Simulation summary

Crystal & Symmetry & System & experiment & Functional & Result \\
\hline
Cd3AlO4 & I-42m & - & - & r²SCAN & resistivity at 300 K of a square wire 8 nm wide in r2SCAN, with any correction for spin-orbit coupling 74.4 μΩ cm; Drude lifetime of the electrons at 300 K in r2SCAN, with any correction for spin-orbit coupling 9.5 fs; phonon-limited resistivity at 77 K by Ziman's formula in r2SCAN, with any correction for spin-orbit coupling 7.31 μΩ cm; plasma energy in r2SCAN, with any correction for spin-orbit coupling 3.57 eV; rise of the phonon-limited resistivity with temperature at 300 K in r2SCAN, with any correction for spin-orbit coupling 0.375 % per K; ratio of the highest to the lowest resistivity by direction in r2SCAN, with any correction for spin-orbit coupling 1.13 \\
tetragonal ordered BaSe$_{0.75}$S$_{0.25}$ & No. 139 & - & - & r2SCAN+rVV10 & shear modulus 24 GPa; Young's modulus 61 GPa \\
rhombohedral Ba$_{2}$HgO$_{3}$ & No. 166 & - & - & HSE & formation energy -1.95 eV/atom \\
tetragonal AgAlSiSe$_{4}$ & No. 82 & - & - & r2SCAN+rVV10 & formation energy -0.62 eV/atom \\
orthorhombic NaCuSe$_{2}$ & No. 58 & - & - & strained cells' levels (r2SCAN, without spin-orbit coupling) & electrons' deformation potential 0.7 eV \\
PbGa4O8 & C2/m & - & - & HSE & volume 11.9 Å³/atom \\
triclinic KMg$_{2}$FeAlSi$_{3}$O$_{12}$ & No. 1 & - & - & r²SCAN & volume 12.1 Å³/atom \\
rhombohedral Sc$_{2}$Cu$_{17}$ & No. 166 & - & - & r²SCAN & density 7.94 g/cm³; energy above competing phases 39 meV/atom; cohesive energy 3.97 eV/atom; states at Fermi level 0.47 per eV per atom \\
CaFe2O4-type SrY$_{2}$O$_{4}$ & - & (3 0 2) facet & - & r²SCAN & surface energy 1.20 J/m2 \\
Bi2SiO5 & Cmc21 & gap: HSE06, wavelength: 248, thickness: 500 & - & an independent-particle absorption spectrum (r2SCAN, shifted to HSE06's gap) & theoretical height of the onset of absorption above the band gap 0.09 eV; refractive index at 248 nm 2.64; birefringence at 248 nm 0.293 \\
cubic Co$_{20}$Al$_{3}$B$_{6}$ & No. 225 & - & - & r²SCAN & bulk modulus 219 GPa \\
monoclinic BeP$_{2}$ & No. 15 & - & - & strained cells' stresses (r2SCAN+rVV10) & longitudinal modulus, as AMSET was given it 200 GPa \\
chalcopyrite AgGaTe$_{2}$ & - & gap: HSE06, wavelength: 440, thickness: 500 & refractive index 3.3 (chalcopyrite), size of the birefringence 0.017 (at 15000 nm) & an independent-particle absorption spectrum (r2SCAN, shifted to HSE06's gap) & theoretical height of the onset of absorption above the band gap 0.15 eV; refractive index at 440 nm 2.84; birefringence at 440 nm 0.391 \\
cubic MgBi$_{2}$ & No. 227 & - & - & r2SCAN+rVV10 & plasma frequency along a 6.38 eV; plasma frequency along b 6.38 eV; plasma frequency along c 6.38 eV; highest plasma frequency of any direction 6.38 eV \\
PdAl2 & Fm-3m & - & - & r²SCAN & London penetration depth without defects in r2SCAN, with any correction for spin-orbit coupling 28 nm; coherence length without defects in r2SCAN, with any correction for spin-orbit coupling 2783 nm; product of λ and the phonons' mean square energy in r2SCAN, with any correction for spin-orbit coupling 239 meV²; logarithmic mean energy of the phonons that couple in r2SCAN, with any correction for spin-orbit coupling 17.8 meV; depairing current density without defects 4.8 MA/cm² \\
orthorhombic AgMg$_{2}$InTe$_{4}$ & No. 31 & temperature: 300 & - & r2SCAN+rVV10 & lattice thermal conductivity along c at 300 K by the Boltzmann equation in r2SCAN 2.21 W/(m K) \\